Benchmark for KNd2CuS4 (Cmcm)

Volume
- expt.: 24.27 Å³/atom (diffraction)
- calculated, r²SCAN+rVV10: 24.28 Å³/atom
- calculated, r2SCAN: 24.69 Å³/atom
- calculated, HSE06: 24.84 Å³/atom
- calculated, r²SCANh: 24.7 Å³/atom